We ran r2SCANh on Nb8TiY7O32 (space group C2, No. 5) and found that its ΔHf is -3.4 eV per atom.
We ran r2SCAN+rVV10 on CeTe2S (space group Cmcm, No. 63) and found that its ΔHf is -1.4 eV per atom.
When SrSi4O9 (space group P321, No. 150) is calculated with r2SCAN, the ΔHf is -3.1 eV per atom.
We ran r2SCAN on BaZnGa3 (space group I4mm) and found that its ΔHf is -0.4 eV per atom.
We ran vdW-DF3-opt2 on PbTe2 (space group P-3m1, No. 164) and found that its ΔHf is -0.1 eV per atom.
We ran r2SCAN on Ni4Zr2HfSb4 (space group I-42m, No. 121) and found that its ΔHf is -0.7 eV per atom.
When K3GdI6 (space group C2) is calculated with r2SCAN+rVV10, the ΔHf is -1.6 eV per atom.
In experiments on ZnLa (Pm-3m), the formation enthalpy is -59.99 kJ/mol (powder, 298 K, solution calorimetry in liquid tin). We ran r2SCAN+rVV10 on CsCl-type ZnLa (space group Pm-3m, No. 221) and found that its ΔHf is -0.3 eV per atom.
When V6NiSi (space group Pm-3) is calculated with r2SCAN, the ΔHf is -0.3 eV per atom.
We ran r2SCAN+rVV10 on Ag5SbS4 (space group Cmc21) and found that its ΔHf is -0.2 eV per atom.
We ran r2SCAN on InMoZr2 (space group Fm-3m, No. 225) and found that its ΔHf is -0.2 eV per atom.
When Sn8Zn7CuAs16 (space group I-4, No. 82) is calculated with HSEsol, the ΔHf is -0.2 eV per atom.